Computed values

HfZrS₃Te [#156], +1.5% isotropic strain within the (0001) plane by HSE06+D3(BJ) -> calculated E_gap 0.00 eV
LaPdP [#194] by vdW-DF3-opt2 -> minimum optical phonon frequency ω_min at the Γ point (imaginary modes negative) 62.73 cm⁻¹
HfRh2Zn [P4/mmm] by hybrid DFT (HSE06) (remark: without LO-TO splitting) -> top zone-centre optical mode 220 cm⁻¹
MgScGaS₄ [#74] by PET-OMAD-S (machine-learned potential) -> minimum optical phonon frequency ω_min at the Γ point (imaginary modes negative) 97.97 cm⁻¹, direction-averaged lattice contribution to the thermal conductivity at 300 K 8.770 W/m-K, average lattice thermal conductivity of the isotopically pure crystal at 300 K 8.836 W/m-K
orthorhombic LaScO3 [Pnma], -1.2% uniaxial strain along [010] by r²SCAN+D3(BJ)-ATM -> cell volume per atom 13.2 Å^3/atom [lab value: unstrained LaScO3 (Pnma): volume 13.31 Å³/atom (diffraction)]
SnPt2S4Se2 [P3m1] by rVV10 -> minimum optical phonon frequency ω_min at the Γ point (imaginary modes negative) 25.56 cm⁻¹
ZrIrRhIn [I-4m2] by rSCAN -> density of states within about 0.2 eV of the Fermi energy 0.260 states/eV per atom, average Fermi velocity 7.333 10⁵ m/s
Zr₃NiO [#63], +1% isotropic strain within the (001) plane by MACE-MPA-0 (machine-learned potential) -> minimum optical phonon frequency ω_min at the Γ point (imaginary modes negative) 59.01 cm⁻¹
Al₅Ni [#123] by DFT (r2SCAN) -> density of states within about 0.2 eV of the Fermi energy 0.355 states/eV per atom
ordered BeSe₀.₂₅Te₀.₇₅ [#115] by DFT (PBEsol) -> formation energy from the elements -0.43 eV atom⁻¹
Ir₇Rh₂ [#162] by MS0 -> cell volume per atom 13.7 Å^3/atom
Ga₅AlSb₆ [#156] by hybrid DFT (HSE06) -> calculated E_gap 0.78 eV